{"formula": "SrGd₂Mg₂", "sg": "I4/mmm", "xc": "GGA-PBE", "bulk modulus K [GPa]": 28}
{"formula": "V₆Ge₂B", "sg": "P6̄2m", "xc": "r²SCAN", "elastic shear modulus [GPa]": 108, "modulus of elasticity [GPa]": 273}
{"formula": "Mn₃NiN", "sg": "P4/mmm", "case": "transition: Curie", "xc": "r²SCAN linear response, Monte Carlo", "Curie temperature from linear response [K]": 1093}
{"formula": "KAgNi₂F₆", "sg": "Fm3̄m", "xc": "GGA-PBE", "atomic volume [Å^3/atom]": 13}
{"formula": "NaLiSe", "sg": "Pnma", "xc": "r²SCAN+rVV10", "density ρ [g/cm3]": 3.14, "energy relative to competing phases [meV atom⁻¹]": -20, "cohesive energy (E_coh) [eV/atom]": 3.17}
{"formula": "AgBiCl6", "sg": "R-3", "xc": "r²SCAN+rVV10", "density ρ [g/cm3]": 4.28, "energy relative to competing phases [meV atom⁻¹]": 95, "cohesive energy (E_coh) [eV/atom]": 2.45}
{"formula": "Mg₂Cu", "sg": "Cmce", "case": "non-spin-polarized", "xc": "r²SCAN", "atomic volume [Å^3/atom]": 19, "expt.": "Mg2Cu (Fddd): volume 18.22 Å³/atom (diffraction)"}
{"formula": "NiTi₃S₆", "sg": "P3̄1c", "xc": "r²SCAN", "atomic volume [Å^3/atom]": 17, "expt.": "volume 16.95 Å³/atom (diffraction)"}
{"formula": "ReIr", "sg": "P4/mmm", "xc": "r²SCAN", "atomic volume [Å^3/atom]": 14}
{"formula": "TeO₂", "sg": "P2₁/c", "xc": "r²SCAN+rVV10", "elastic shear modulus [GPa]": 20, "modulus of elasticity [GPa]": 50, "expt.": "TeO2 (P41212): Young's modulus 45 GPa; TeO2 (paratellurite, P41212): shear modulus 20.4 GPa (298 K, isotropic average)"}
{"formula": "tapiolite FeTa₂O₆", "xc": "r²SCAN+U", "magnetic moment [μB/atom]": 0.4}
{"formula": "Ca3Mn4O8", "sg": "R-3m", "xc": "r²SCAN", "atomic volume [Å^3/atom]": 12}
{"formula": "GdBO₃", "sg": "P2₁", "xc": "a learned potential, harmonic, on a structure that the potential relaxed and DFT didn't", "lowest Γ-point optical phonon frequency from a machine-learned potential (negative if imaginary) [1/cm]": 78, "MLIP highest zone-center phonon frequency without the non-analytical correction [1/cm]": 1322, "lowest cell-doubling zone-boundary phonon frequency (MLIP, imaginary modes shown as negative) [1/cm]": -37, "wavenumber of the largest imaginary mode from a machine-learned force field (written as negative, 0 if absent) [1/cm]": -37, "highest phonon wavenumber calculated with a machine-learning force field [1/cm]": 1375}
{"formula": "Sn₃O₄", "sg": "P2₁/c", "xc": "r²SCAN+rVV10", "atomic volume [Å^3/atom]": 16}
{"formula": "Mn₂MoO₅", "sg": "C2/m", "xc": "r²SCAN+U", "theoretical smallest direct band-gap energy Eg,dir [eV]": 1.83}
{"formula": "Na4CuNiS4", "sg": "P-1", "xc": "r²SCAN", "maximum local magnetic moment [Bohr magnetons]": 1.32, "μ_0M_s [T]": 0.00, "lowest energy among non-FM spin configurations, referenced to FM [meV per magnetic atom]": -36}